Calculated properties

triclinic Al2ZnSeTe3 (P1) ([001] axis strained by -2.25%, remaining dimensions unchanged) was studied in HSE06, where its calculated band gap equals 2.46 eV. Sr2MgS3 (P-3m1) was studied in vdW-DF-C09, where its calculated band gap equals 2.41 eV. Ag2In2SnSb (P-4m2) was studied in HSE06, where its calculated band gap equals 0.00 eV. Within HSE06, orthorhombic Pd2Ba2SiGe5 (Amm2) (sheared by +2.4% between the [010] and [100] axes) is found to have a calculated band gap of 0.00 eV. BeO (P42/mnm) (+2.4% biaxial strain in the (100) plane) was studied in rSCAN, where its calculated band gap equals 7.69 eV. When unstrained BeO (wurtzite, P63mc) is measured, the band gap is 10.6 eV. cubic Rh4ScMg (F-43m) (with the lattice vectors of MgLaRh4) was studied in PBEsol, where its calculated band gap equals 0.00 eV. Within PBEsol, orthorhombic GaInSrSe4 (I222) is found to have a calculated band gap of 1.86 eV. Within HSE06, alpha-rhombohedral B is found to have a calculated band gap of 2.16 eV. Measurements on B (phase not stated) find a band gap of 1.45 eV. monoclinic ordered Hf0.25Zr0.75Al (Cm) was studied in HSE06, where its calculated band gap equals 0.00 eV. Within PBEsol, orthorhombic NbZr3C4 (Cmmm) is found to have a calculated band gap of 0.00 eV. Rh2O3(II)-type In2O3 (under biaxial strain of +3% in the (010) plane) was studied in PBE0-1/3, where its calculated band gap equals 3.79 eV. In experiments on unstrained In2O3 (Ia-3), the optical gap is 3.7 eV (roughly, the onset of strong absorption, above a weak onset, at an unstated temperature). tetragonal Ir2MoTa (I-4m2) (with the lattice vectors of TaFeIr2) was studied in HSE06, where its calculated band gap equals 0.00 eV. Within HSE06, fluorite-type SrCl2 is found to have a calculated band gap of 6.48 eV. Measurements on it find a band gap of 7.5 eV (Cl K and L2). Within r2SCAN, tetragonal Sn2Ca2SiP (P4mm) is found to have a calculated band gap of 0.00 eV. Within TASK, Li2O (P42/mnm) (-3.6% biaxial strain in the (110) plane, other dimensions held) is found to have a calculated band gap of 5.47 eV. Experimentally, unstrained Li2O (Fm-3m) has a band gap of 8.0 eV. Within TM, tetragonal CdHf5 (P4/mmm) is found to have a calculated band gap of 0.00 eV.